Calculated properties

lanthanum iron oxide (LaFeO3) (Imma) by PBEsol -> V/N 11.2 Å³ per atom; vs observed: LaFeO3 (Pnma): volume = 12.10 Å³/atom (50 K, diffraction)
TiSi2O6 (C222) by PBE -> V/N 16.0 Å³ per atom
BaCdAsF (P4/nmm), +1% uniaxial strain along [001] by PBEsol (remark: doubtful) -> mean clamped-ion dielectric constant 8.548, directionally averaged long-wavelength refractive index 2.924
thallium iron oxide (TlFeO3) (R-3c) by PBE -> V/N 11.4 Å³ per atom; vs observed: TlFeO3 (Pnma): volume = 11.28 Å³/atom (diffraction)
PdNi3Si2 (P-3m1), at 3 GPa by PBEsol -> N(E) within ~0.2 eV of E_F 0.546 states/eV per atom
ZnGeN2 (R3m), at a pressure of 6 GPa by PET-OMAD-S+D3(BJ) (machine-learned potential) -> V/N 10.9 Å³ per atom; vs observed: ZnGeN2 (Pna21) at ambient pressure: volume = 11.40 Å³/atom (diffraction)
intermetallic MoW3 (P2/m), in the TaW3 lattice by PBEsol -> N(E) within ~0.2 eV of E_F 0.497 states/eV per atom, average electron speed at the Fermi level 7.030 10⁵ m/s
rock-salt TiN (Fm-3m), at a pressure of 10 GPa by optB88-vdW -> V/N 9.3 Å³ per atom; vs observed: TiN (Fm-3m) at ambient pressure: volume = 9.51 Å³/atom (diffraction)
Ni2AsBr (P3m1), at a pressure of 4 GPa by rVV10 -> DOS at the Fermi level 1.014 states/eV per atom, average electron speed at the Fermi level 2.001 10⁵ m/s, electron spin polarization in an energy window around E_F -32.32 %, maximum local spin moment 0.595 Bohr magnetons
lithium bismuth niobium oxide (Li2BiNbO6) (R-3) by PBE0@PBE -> computed lowest direct bandgap 3.832 eV
magnesium antimonide (Mg3Sb2) (P-3m1) by AM05 -> computed lowest direct bandgap 1.062 eV
LaFeTe3 (Pm-3m) by AM05 -> N(E) within ~0.2 eV of E_F 1.398 states/eV per atom, electron spin polarization in an energy window around E_F -66.24 %, maximum local spin moment 2.469 Bohr magnetons
Ge2Si3O10 (C2) by PBEsol -> harmonic average of the effective mass of holes over crystal directions 2.342 m_e
SnSi11 (Cm), -1.5% biaxial strain in the (001) plane by GFN1-xTB (tight binding) (remark: doubtful: the gap is so narrow that the bands may be crossed or inverted) -> computed lowest direct bandgap 0.487 eV
indium aluminum telluride (InAlTe3) (P6_3/mmc) by HSE06+D3(BJ) -> computed E_g 0.00 eV
2H-SiC (P63mc), -3% uniaxial strain along [1-100], other dimensions held by LDA -> energy relative to the unstrained structure 15.55 meV per atom, tension-positive uniaxial stress -16.46 GPa